According to RPBE, ordered BaZr<sub>0.5</sub>Ti<sub>0.5</sub>O<sub>3</sub> [Amm2] has a volume per atom of 14.5 Å³ per atom.

According to MEAM (force field), Co<sub>2</sub>Ni<sub>5</sub> [Immm] has a shear modulus (VRH average) of 89.88 GPa, a Hill Young's modulus E<sub>H</sub> of 234.0 GPa, a VRH Poisson's ratio of 0.302, a polycrystalline longitudinal sound velocity of 5.965 km s⁻¹, a transverse wave speed c<sub>T</sub> in a polycrystalline solid of 3.179 km s⁻¹ and a θ<sub>D</sub> from elastic constants of 475.9 K.

At the DFT-PBE level, Y3Sc2In3N8 [Pm] (-1.5% uniaxial strain along [010]) shows a longest Sc bond length in the first coordination shell of 2.199 Å and an avg. transverse strain ε<sub>T</sub> of 0.647 %.

According to rev-vdW-DF2, C<sub>3</sub>GePb<sub>4</sub> [Amm2] has a DOS within ~0.2 eV of E<sub>F</sub> of 0.185 states/eV per atom.

According to EAM (force field), Fe<sub>4</sub>Ni<sub>3</sub>Pt [P4/mmm] has a lowest Γ-point phonon frequency excluding acoustic modes (imaginary reported as negative) of 107.0 1/cm.

At the DFT (r2SCAN) level, YGaSb2 [C2221] shows a volume per atom of 25.4 Å³ per atom.

According to DFT-PBEsol, ordered KIn<sub>0.5</sub>Ga<sub>0.5</sub>Se<sub>2</sub> [I-42m] (with the lattice vectors of Tl<sub>2</sub>InGaSe<sub>4</sub>) has an average nearest-neighbour interatomic distance of 2.684 Å and a mean bond length between the K site and its 10 nearest neighbours of 3.370 Å.

According to PBEsol+D3(BJ), Mg2SnSiO6 [R3] has an electron band mass of 0.38 mₑ.

At the PBE+U level, Nb<sub>2</sub>O<sub>8</sub>Pb<sub>3</sub> [C2] shows an electron band mass of 1.00 mₑ.

At the DFT-PBE level, GeSc<sub>2</sub>Se<sub>2</sub>Te<sub>2</sub> [I-4m2] shows a volume per atom of 26.7 Å³ per atom.

According to DFT-PBEsol, O<sub>6</sub>PbSr<sub>2</sub>Ti [P4/mmm] (pressure: 7.5 GPa) has a length of lattice vector a of 5.641 Å, a c of 4.022 Å, a crystallographic density D<sub>x</sub> of 6.828 g/cc, an average nearest-neighbour interatomic distance of 2.119 Å, a minimum first-shell distance around Pb of 2.011 Å and a longest Pb bond length in the first coordination shell of 2.085 Å.

At the DFT-PBE level, F<sub>6</sub>Li<sub>2</sub>Sn [P-31m] (+0.5% [11-20] uniaxial strain) shows a length of lattice vector a of 5.047 Å, a c of 4.625 Å, a crystallographic density D<sub>x</sub> of 4.001 g/cc, an average nearest-neighbour interatomic distance of 2.018 Å, a minimum first-shell distance around Li of 2.053 Å and a longest Li bond length in the first coordination shell of 2.065 Å. Measurements on unstrained F6Li2Sn (α, Li2ZrF6 type, P-31m) find a = 4.95, c = 4.56 Å (low-temperature phase).

At the PET-OMat-S (machine-learned potential) level, Heusler MnNi<sub>2</sub>Sb [Fm-3m] shows a shear modulus (VRH average) of 24.15 GPa, a Hill Young's modulus E<sub>H</sub> of 68.22 GPa, an elastic stiffness constant C<sub>11</sub> of 133.8 GPa, an elastic stiffness constant C<sub>12</sub> of 128.2 GPa, an elastic stiffness constant C<sub>44</sub> of 67.62 GPa and a VRH Poisson's ratio of 0.413.

At the DFT-PBE level, MnPS<sub>3</sub> [C2/m] shows a net magnetic moment μ of 0.00 Bohr magnetons per atom.

According to DFT (r2SCAN), a sheet of ZrSSe has a CBM depth below vacuum of 5.31 eV.

According to CHGNet 0.3.0 (machine-learned potential), LaO<sub>4</sub>RbTi [I4mm] (-1.6% equibiaxial strain in (100)) has an E(ε) − E(0) of 3.149 meV atom⁻¹ and a mean in-plane stress σ<sub>∥</sub> (positive = tensile) of -1.899 GPa.

At the DFT (r2SCAN) level, As<sub>2</sub>GaIn<sub>2</sub>Sb [P-3m1] shows a DOS within ~0.2 eV of E<sub>F</sub> of 0.428 states/eV per atom.

According to DFT-PBE, a sheet of Bi2Sb2Se3TeS2 (remark: doubtful) has a CBM depth below vacuum of 5.04 eV.

According to DFT-PBEsol, Ge<sub>2</sub>Ni<sub>3</sub>PtSi<sub>2</sub> [Pm] (uniaxial [001] strain of +3%, laterally clamped) has a DOS within ~0.2 eV of E<sub>F</sub> of 0.338 states/eV per atom, an E(ε) − E(0) of 7.676 meV atom⁻¹ and a uniaxial normal stress (compression negative) of 6.153 GPa.

According to DFT (r2SCAN), antiperovskite InNTi<sub>3</sub> (+2.25% [110] uniaxial strain) has a volume per atom of 14.7 Å³ per atom.

According to MACE-MPA-0 (machine-learned potential), thortveitite-type O<sub>7</sub>Si<sub>2</sub>Y<sub>2</sub> (+1% [010] uniaxial strain) (remark: without LO-TO splitting) has a highest Γ-point phonon frequency of 1034 1/cm.

At the DFT-PBE level, CSi<sub>9</sub> [R3m] shows a DOS within ~0.2 eV of E<sub>F</sub> of 0.050 states/eV per atom.

At the hybrid DFT (HSE06) level, low quartz (O<sub>2</sub>Si) (-1.5% equibiaxial strain in (0001)) shows a calculated band-gap energy of 7.51 eV. Measurements on unstrained O2Si (quartz, P3121) find a band gap of 9.0 eV (approximate).

According to SevenNet-l3i5 (machine-learned potential), ordered Ge<sub>0.25</sub>Si<sub>0.75</sub> [Fmm2] (-1.5% [001] uniaxial strain) (remark: without LO-TO splitting) has a highest Γ-point phonon frequency of 431 1/cm. In experiments on Ge0.25Si0.75 (diamond-type random alloy, Fd-3m), the highest zone-centre phonon is 502 cm⁻¹ (film, 300 K, Raman scattering).